{"compound": "Ca2TiSnO6", "space_group": "Amm2", "method": "LAK", "remark": "doubtful: it includes the strain energy of another functional's geometry", "formation enthalpy [eV/atom]": -2.92}
{"compound": "BaSrTi2O6", "space_group": "Cm", "method": "DFT-PBEsol", "cell length a [Å]": 5.592, "cell length b [Å]": 5.583, "c lattice constant [Å]": 7.893, "density ρ [g cm⁻³]": 5.615, "average distance from each atom to its closest neighbor [Å]": 2.058, "interaxial angle β in the conventional cell [deg]": 90.13}
{"compound": "rhombohedral LaSc₂BO₆", "space_group": "R32, rhombohedral", "method": "MACE-MPA-0 (machine-learned potential)", "bulk modulus B_0 [GPa]": 116}
{"compound": "hexagonal Ba₃P", "space_group": "P6₃/mcm, hexagonal", "method": "MACE-MPA-0 (machine-learned potential)", "VRH shear modulus G [GPa]": 3.20, "Hill-averaged Young's modulus [GPa]": 8.33, "elastic stiffness constant C11 [GPa]": 10.98, "elastic stiffness constant C12 [GPa]": 3.50, "elastic stiffness constant C13 [GPa]": 2.38, "elastic stiffness constant C33 [GPa]": 28.85}
{"compound": "rock-salt BaSe", "system": "at p = 1 GPa", "observed": "BaSe (Fm-3m) at ambient pressure: volume = 35.94 Å³/atom (diffraction)", "method": "DFT-PBEsol", "mean atomic volume [Å³/atom]": 34.3}
{"compound": "trigonal LiCaGaAs₂", "space_group": "P3m1, trigonal", "system": "-3.6% biaxial (0001) strain at constant perpendicular cell length", "method": "DFT-PBEsol", "lowest optical phonon frequency at Γ (imaginary shown as negative) [1/cm]": 88.37}
{"compound": "Hf₂TiS₆", "system": "two-dimensional crystal, both in-plane lattice constants changed by +1%", "method": "hybrid DFT (HSE06)", "calculated smallest direct gap [eV]": 1.521}
{"compound": "trigonal Ga₃Al₅As₈", "space_group": "P3m1, trigonal", "system": "+2.4% biaxial (112̄0) strain at constant perpendicular cell length", "method": "PBE0@PBE", "calculated VBM–CBM gap [eV]": 1.98}
{"compound": "antifluorite Mg₂Sn", "observed": "bulk modulus = 41.3 GPa (single crystal, from measured single-crystal elastic constants)", "method": "DFT-PBEsol", "bulk modulus B_0 [GPa]": 44}
{"compound": "orthorhombic Mo₃Fe₃Sn₂", "space_group": "Amm2, orthorhombic", "system": "+2.4% strain along the [001] axis, no transverse cell relaxation", "method": "DFT-PBEsol", "mean density of states in a window of roughly ±0.2 eV centred on E_F [states/eV per atom]": 0.655, "spin polarization around the Fermi energy [%]": 2.65, "highest spin magnetic moment among all atomic sites [Bohr magnetons]": 2.286, "ΔE vs. the undeformed cell [meV atom⁻¹]": 5.939, "uniaxial stress (+ tensile, − compressive) [GPa]": 5.281}
{"compound": "rhombohedral ZrSiC₂", "space_group": "R3m, rhombohedral", "method": "vdW-DF", "remark": "doubtful: it includes the strain energy of another functional's geometry", "formation enthalpy [eV/atom]": -0.09}
{"compound": "rhombohedral MnSnCl₆", "space_group": "R3, rhombohedral", "method": "LDA+U", "highest spin magnetic moment among all atomic sites [Bohr magnetons]": 4.550}
{"compound": "Hf3ZrC2N2", "space_group": "I4/mmm", "method": "DFT (r2SCAN)", "mean density of states in a window of roughly ±0.2 eV centred on E_F [states/eV per atom]": 0.212}
{"compound": "rhombohedral Li₄TaCo₃O₈", "space_group": "R3̄m, rhombohedral", "system": "-1.5% [0001] uniaxial strain", "method": "CHGNet 0.3.0+D3(BJ) (machine-learned potential)", "mean atomic volume [Å³/atom]": 9.0}
{"compound": "hexagonal Ti₂Sn", "space_group": "P6₃/mmc, hexagonal", "system": "(0001) biaxial strain, ε = -1%", "method": "DFT-PBEsol", "remark": "doubtful", "mean density of states in a window of roughly ±0.2 eV centred on E_F [states/eV per atom]": 0.603}
{"compound": "orthorhombic MnZn₃SeTe₃", "space_group": "Amm2, orthorhombic", "method": "DFT (LDA)", "m_e* [m_0]": 1.07}
{"compound": "trigonal TaV₂MoCN₃", "space_group": "P3m1, trigonal", "system": "(0001) biaxial strain, ε = -1.2%", "method": "DFT (r2SCAN)", "mean atomic volume [Å³/atom]": 9.4}
{"compound": "In2AsSb", "space_group": "P3m1", "method": "DFT-PBEsol", "average distance from each atom to its closest neighbor [Å]": 2.689, "cell length a [Å]": 4.449, "c lattice constant [Å]": 7.326, "average distance from the In site to its 4 nearest neighbors [Å]": 2.734}
{"compound": "HfSb", "space_group": "Pm-3m", "method": "DFT-PBEsol", "density ρ [g cm⁻³]": 11.60, "average distance from each atom to its closest neighbor [Å]": 3.034, "cell length a [Å]": 3.503, "average distance from the Sb site to its 8 nearest neighbors [Å]": 3.034}
{"compound": "tetragonal Cs₂InPBr₆", "space_group": "P4/mmm, tetragonal", "method": "WC", "remark": "doubtful", "mean density of states in a window of roughly ±0.2 eV centred on E_F [states/eV per atom]": 0.138}
{"compound": "CaSnTi2O6", "space_group": "P4/mmm", "method": "DFT-PBE", "lowest optical phonon frequency at Γ (imaginary shown as negative) [1/cm]": -175.8, "orientationally averaged electronic relative permittivity ε_r,∞": 7.638}
{"compound": "Au4NCl", "space_group": "I-4m2", "method": "LAK", "remark": "doubtful: it includes the strain energy of another functional's geometry", "formation enthalpy [eV/atom]": 0.47}
{"compound": "trigonal HfTi₅N₆", "space_group": "P3̄1m, trigonal", "method": "DFT-PBEsol", "mean density of states in a window of roughly ±0.4 eV centred on E_F [states/eV per atom]": 0.465}
{"compound": "rhombohedral Mg₃ZnO₄", "space_group": "R3̄m, rhombohedral", "system": "+1% [112̄0] uniaxial strain", "method": "DFT-PBE", "remark": "without LO-TO splitting", "highest phonon wavenumber at q = 0 (without LO–TO splitting) [1/cm]": 626}